* HgGa4P4Te (space group R3m): AM05 (remark: doubtful: it includes the strain energy of another functional's geometry) formation enthalpy -0.28 eV per atom
* In2Al2SbAs3 (space group Cm): DFT-HSE06 formation enthalpy -0.41 eV per atom
* Na2YCuI5Br (space group P1): DFT (LDA) (remark: doubtful: it includes the strain energy of another functional's geometry) formation enthalpy -1.40 eV per atom
* Sr5Se3STe (space group Cm): BEEF-vdW reciprocal of the direction-averaged inverse hole effective mass 0.481 mₑ, Sr5Se4Te–Sr5S4Te mixing energy (I4/m endmembers as reference) 3.290 meV per atom
* magnesium cadmium zinc sulfide (MgCd2Zn2S5) (space group Imm2): HSEsol computed E_gap 2.72 eV
* Si2CGe (space group Pmm2): DFT-PBEsol (remark: doubtful: the k-mesh, or the interpolation on it, may be too coarse) electronic DOS in a window of about ±0.2 eV centered on the Fermi energy 0.200 states/eV per atom, Fermi-surface average of vF 5.973 10⁵ m/s, direction-averaged ωp 3.820 eV, product of resistivity and electron mean free path, averaged over directions 23.20 10⁻¹⁶ Ω m²
* TiAgAl5 intermetallic (space group P4/mmm): mBEEF formation enthalpy -0.17 eV per atom
* HfGeAs (space group P4/nmm): DFT-HSE06 (remark: doubtful: it includes the strain energy of another functional's geometry) formation enthalpy -0.74 eV per atom
* Rh2Ni2Mg3In intermetallic (space group Fmmm), (100) biaxial strain, ε = -3%: HSE03 electronic DOS in a window of about ±0.2 eV centered on the Fermi energy 0.203 states/eV per atom, energy relative to the unstrained structure 16.86 meV per atom, average of the two in-plane principal stresses (tension taken as positive) -6.141 GPa
* BiSI (space group P3m1): HSE06+D3 computed E_gap 2.54 eV [observed: BiSI (Pnma): band gap = 1.5 eV (powder, room-temperature diffuse reflectance)]
* Zr2VMo intermetallic (space group Fm-3m): DFT-HSE06 (remark: not the ground state; doubtful) formation enthalpy -0.09 eV per atom
* molybdenum cobalt phosphide (Mo2CoP) (space group Amm2): PBEsol+DMFT maximum long-time d-shell magnetic moment in the paramagnetic phase 0.061 μ_B, largest instantaneous d-shell moment m_inst 1.765 μ_B, mass enhancement m*/m 1.171